Simulation summary

1. Ru3Rh [P63/mmc], ruthenium-site copper, 1 of 18 replaced: vdW-DF2 electronic DOS in a window of about ±0.4 eV centered on the Fermi energy 0.982 states/eV per atom
2. La4N2O3 [C2/m], neutral oxygen self-interstitial, 45-atom supercell: PBEsol+D3(BJ) calculated largest energy gap near the Fermi level 1.542 eV, calculated energy gap between occupied and unoccupied states 1.542 eV
3. ruthenium metal (Ru) [R-3m]: rev-vdW-DF2 atomic volume 13.8 Å3/atom; vs experiment: Ru (P63/mmc): volume 13.57 Å³/atom (diffraction)
4. Sn3Te2S2 [C2/m]: PBEsol lowest zone-center optical phonon frequency (negative if imaginary) 53.37 1/cm
5. HfZr2N(11-20) slab [R-3m], 8.0 Å slab: PBEsol γ_surf 2.12 J/m^2
6. L12 TiIr3, titanium-site hafnium, 1 of 8 replaced: PBEsol electronic DOS in a window of about ±0.4 eV centered on the Fermi energy 0.728 states/eV per atom
7. InGa2TeSe2 [P3m1], neutral gallium vacancy (next to 1 In and 3 Se), 48-atom supercell: rVV10 (remark: doubtful: the moment doesn't fit the electron count, so bands are partly filled on this k-mesh) net magnetic moment of the simulation cell (spin only) 0.851 μ_B, highest spin moment of any atom 0.065 μ_B
8. Ge3Si6C(11-20) slab [R3m], 7.5 Å slab: LDA (remark: doubtful: it includes the strain energy of another functional's geometry) γ_surf 1.10 J/m^2
9. ordered LiBa0.5Ca0.5P [P-3m1], barium-site rubidium, 1 of 4 replaced: HSE06 calculated largest energy gap near the Fermi level 1.447 eV, calculated energy gap between occupied and unoccupied states 0.000 eV
10. Sc4CoCu3 [P4/mmm], Zn substituting for Cu (site 1 of 2), 1 in 12: r²SCAN electronic DOS in a window of about ±0.4 eV centered on the Fermi energy 0.651 states/eV per atom, electron spin polarization in an energy window around E_F 2.65 %, highest spin moment of any atom 1.316 μ_B
11. LaAuGaAl2, film with its surfaces parallel to the (100) planes, ~9 Å slab cut parallel to the {100} planes of the tetragonal parent structure: HSE12s electronic DOS in a window of about ±0.2 eV centered on the Fermi energy 0.466 states/eV per atom
12. Heusler Co2MnGa(110) slab, 6.0 Å slab: PBEsol WF 4.75 eV